According to DFT-PBE, Sn₄AuPd₆Ag in P3̄m1 has an elastic constant C44 of 17.41 GPa, a Voigt-Reuss-Hill Poisson ratio ν_VRH of 0.412, a longitudinal sound velocity v_l (polycrystalline) of 3.679 km s⁻¹, a shear sound speed (polycrystalline) of 1.426 km s⁻¹ and a Debye temperature from elastic wave velocities of 182.9 K.
At the MACE-MPA-0 (machine-learned potential) level, PtGe3Se3Te in P4/mmm shows an elastic constant C44 of 18.60 GPa, a Voigt-Reuss-Hill Poisson ratio ν_VRH of 0.294, a longitudinal sound velocity v_l (polycrystalline) of 4.022 km s⁻¹, a shear sound speed (polycrystalline) of 2.173 km s⁻¹ and a Debye temperature from elastic wave velocities of 256.6 K.
According to EAM (force field), Ag₃Ni₃Fe₂ in P4mm (remark: doubtful: it relaxed to a cell whose proportions differ from the given one's by over 8%) has an elastic constant C44 of 73.28 GPa.
According to DFT-PBE, V (vanadium) in Im3̄m has an elastic constant C44 of 23.97 GPa. When V (Im-3m) is measured, the C44 is 42.6 GPa (bcc, 298 K).
According to DFT-r2SCAN, In₆PAs₂Sb₃ in P3m1 has an elastic constant C44 of 22.11 GPa, a Voigt-Reuss-Hill Poisson ratio ν_VRH of 0.289, a hardness (Vickers, empirical estimate) of 3.734 GPa, a longitudinal sound velocity v_l (polycrystalline) of 3.908 km s⁻¹, a shear sound speed (polycrystalline) of 2.128 km s⁻¹ and a Debye temperature from elastic wave velocities of 224.3 K.
At the PET-OMat-S (machine-learned potential) level, RuHfN₂ in P3̄m1 shows an elastic constant C44 of 120.2 GPa, a Voigt-Reuss-Hill Poisson ratio ν_VRH of 0.342, a longitudinal sound velocity v_l (polycrystalline) of 5.487 km s⁻¹, a shear sound speed (polycrystalline) of 2.688 km s⁻¹ and a Debye temperature from elastic wave velocities of 401.8 K.
At the MACE-MPA-0 (machine-learned potential) level, GaPO4 in I-4 (on the lattice of AlPO4) shows an elastic constant C44 of 19.75 GPa, a Voigt-Reuss-Hill Poisson ratio ν_VRH of 0.165, a longitudinal sound velocity v_l (polycrystalline) of 4.275 km s⁻¹, a shear sound speed (polycrystalline) of 2.709 km s⁻¹ and a Debye temperature from elastic wave velocities of 349.2 K.
At the PET-OMat-S (machine-learned potential) level, BaCa2As2 in P-3m1 shows an elastic constant C44 of 27.39 GPa.
At the DFT-PBE level, hexagonal Gd2O3 in P-3m1 shows an elastic constant C44 of 68.52 GPa and a largest local magnetic moment (spin contribution) of 6.772 μ_B.
According to DFT-PBEsol, B1 lanthanum bismuthide (keeping the LaSb lattice) has an elastic constant C44 of 15.30 GPa, a Voigt-Reuss-Hill Poisson ratio ν_VRH of 0.294, a longitudinal sound velocity v_l (polycrystalline) of 3.536 km s⁻¹, a shear sound speed (polycrystalline) of 1.911 km s⁻¹ and a Debye temperature from elastic wave velocities of 195.5 K. Measurements on unstrained LaBi (NaCl type, Fm-3m) find a Debye temperature of 179 K (calorimetric, extrapolated to 0 K).
According to DFT-PBE, AlMoWTa in F4̄3m has an elastic constant C44 of 98.35 GPa, a direction-averaged Drude plasma frequency of 5.324 eV, a direction-averaged ρλ of 6.984 10⁻¹⁶ Ω m² and a Voigt-Reuss-Hill Poisson ratio ν_VRH of 0.424.
According to GFN1-xTB (tight binding), wurtzite indium phosphide has an elastic constant C44 of 20.21 GPa, a Voigt-Reuss-Hill Poisson ratio ν_VRH of 0.333, a hardness (Vickers, empirical estimate) of 3.839 GPa, a longitudinal sound velocity v_l (polycrystalline) of 4.737 km s⁻¹, a shear sound speed (polycrystalline) of 2.368 km s⁻¹ and a Debye temperature from elastic wave velocities of 264.6 K. In experiments on InP (F-43m), the Poisson's ratio is 0.292 (isotropic average of measured elastic constants), the longitudinal speed of sound is 4.99 km/s and the Debye temperature is 321 K. In experiments on InP (cubic, F-43m), the Knoop hardness is 535 kgf/mm² (298 K). In experiments on InP (zincblende, F-43m), the transverse speed of sound is 3.1 km/s (300 K).
At the DFT-PBE level, rock-salt SrO in Fm-3m shows an elastic constant C44 of 54.26 GPa. Measurements on it find a C44 of 59.5 GPa (single crystal, 200 K).
At the SevenNet-0 (machine-learned potential) level, Zr₅Hf₂N₇ in R3̄m shows an elastic constant C44 of 123.2 GPa.
According to MACE-MPA-0 (machine-learned potential), Mg4ZnO5 in I4/mmm has an elastic constant C44 of 120.8 GPa, a Voigt-Reuss-Hill Poisson ratio ν_VRH of 0.231, a longitudinal sound velocity v_l (polycrystalline) of 8.345 km s⁻¹, a shear sound speed (polycrystalline) of 4.939 km s⁻¹ and a Debye temperature from elastic wave velocities of 762.0 K.
At the SevenNet-0 (machine-learned potential) level, ordered Cd₀.₂Mg₀.₈S in R3m shows an elastic constant C44 of 17.92 GPa.
According to DFT-PBE, IrCo3Si4 in R3 (remark: doubtful) has an elastic constant C44 of 95.64 GPa, a Voigt-Reuss-Hill Poisson ratio ν_VRH of 0.311, a longitudinal sound velocity v_l (polycrystalline) of 6.433 km s⁻¹, a shear sound speed (polycrystalline) of 3.368 km s⁻¹ and a Debye temperature from elastic wave velocities of 495.0 K.
At the SevenNet-l3i5 (machine-learned potential) level, AlCo₂Ti in P4/mmm shows an elastic constant C44 of 69.64 GPa, a Voigt-Reuss-Hill Poisson ratio ν_VRH of 0.361, a longitudinal sound velocity v_l (polycrystalline) of 6.435 km s⁻¹, a shear sound speed (polycrystalline) of 2.997 km s⁻¹ and a Debye temperature from elastic wave velocities of 435.9 K.
At the PET-MAD-S 1.6+D3(BJ) (machine-learned potential) level, AlY₅As₆ in P6̄m2 shows an elastic constant C44 of 22.15 GPa and a Voigt-Reuss-Hill Poisson ratio ν_VRH of 0.381.
According to DFT-r2SCAN, ZnNi₂Ge in Fm3̄m has an elastic constant C44 of 84.83 GPa and a Voigt-Reuss-Hill Poisson ratio ν_VRH of 0.392.
According to DFT-PBE, Au (gold) has an elastic constant C44 of 26.05 GPa, a Voigt-Reuss-Hill Poisson ratio ν_VRH of 0.438, a longitudinal sound velocity v_l (polycrystalline) of 3.002 km s⁻¹, a shear sound speed (polycrystalline) of 1.000 km s⁻¹ and a Debye temperature from elastic wave velocities of 129.3 K. Measurements on Au (Fm-3m) find a C44 of 42 GPa (cubic, single crystal, 296.5 K), a Poisson's ratio of 0.42 (fcc), a longitudinal speed of sound of 3240 m/s, or 3.24 km/s (293 K, hard drawn), a transverse speed of sound of 1200 m/s (293 K, hard-drawn) and a Debye temperature of 165 K (fcc).
At the SevenNet-0 (machine-learned potential) level, RbNaBeF4 in P63 shows an elastic constant C44 of 12.26 GPa, a Voigt-Reuss-Hill Poisson ratio ν_VRH of 0.312, a longitudinal sound velocity v_l (polycrystalline) of 3.696 km s⁻¹, a shear sound speed (polycrystalline) of 1.931 km s⁻¹ and a Debye temperature from elastic wave velocities of 249.5 K.
According to EAM (force field), NiCoFe₂ in P6̄m2 has an elastic constant C44 of 40.45 GPa, a Voigt-Reuss-Hill Poisson ratio ν_VRH of 0.363, a longitudinal sound velocity v_l (polycrystalline) of 4.928 km s⁻¹, a shear sound speed (polycrystalline) of 2.283 km s⁻¹ and a Debye temperature from elastic wave velocities of 341.3 K.
According to SevenNet-0 (machine-learned potential), CdPbSe₂ in R3̄m has an elastic constant C44 of 24.79 GPa, a Voigt-Reuss-Hill Poisson ratio ν_VRH of 0.334, a longitudinal sound velocity v_l (polycrystalline) of 3.294 km s⁻¹, a shear sound speed (polycrystalline) of 1.645 km s⁻¹ and a Debye temperature from elastic wave velocities of 183.8 K.
At the MACE-MPA-0 (machine-learned potential) level, SnInAgAu₂ in P6̄m2 shows an elastic constant C44 of 18.40 GPa.
According to MACE-MPA-0 (machine-learned potential), FeCoCu in P3m1 has an elastic constant C44 of 50.40 GPa, a Voigt-Reuss-Hill Poisson ratio ν_VRH of 0.336, a longitudinal sound velocity v_l (polycrystalline) of 5.109 km s⁻¹, a shear sound speed (polycrystalline) of 2.537 km s⁻¹ and a Debye temperature from elastic wave velocities of 373.3 K.
According to MACE-MPA-0+D3(BJ) (machine-learned potential), ScOBiS₂ in P4/nmm (remark: doubtful: the cell is unstable against strain in DFT) has an elastic constant C44 of 4.47 GPa and a Voigt-Reuss-Hill Poisson ratio ν_VRH of 0.376.
At the PET-OMat-S (machine-learned potential) level, ordered In₀.₅Al₀.₅Sb₀.₂₅As₀.₇₅ in R3m shows an elastic constant C44 of 22.94 GPa.
According to PET-OMat-S (machine-learned potential), GdPt5 in P6/mmm has an elastic constant C44 of 75.67 GPa, a Voigt-Reuss-Hill Poisson ratio ν_VRH of 0.313, a longitudinal sound velocity v_l (polycrystalline) of 4.078 km s⁻¹, a shear sound speed (polycrystalline) of 2.129 km s⁻¹ and a Debye temperature from elastic wave velocities of 268.3 K.
According to PET-OMat-S (machine-learned potential), HfBrCl in P4/nmm has an elastic constant C44 of 51.90 GPa.
At the DFT-PBEsol level, In4AsPN2 in P-42m shows an elastic constant C44 of 38.14 GPa, a Voigt-Reuss-Hill Poisson ratio ν_VRH of 0.340, a hardness (Vickers, empirical estimate) of 4.695 GPa, a longitudinal sound velocity v_l (polycrystalline) of 4.631 km s⁻¹, a shear sound speed (polycrystalline) of 2.279 km s⁻¹ and a Debye temperature from elastic wave velocities of 278.1 K.
At the DFT-PBE level, SnSi5 in P3m1 shows an elastic constant C44 of 44.45 GPa.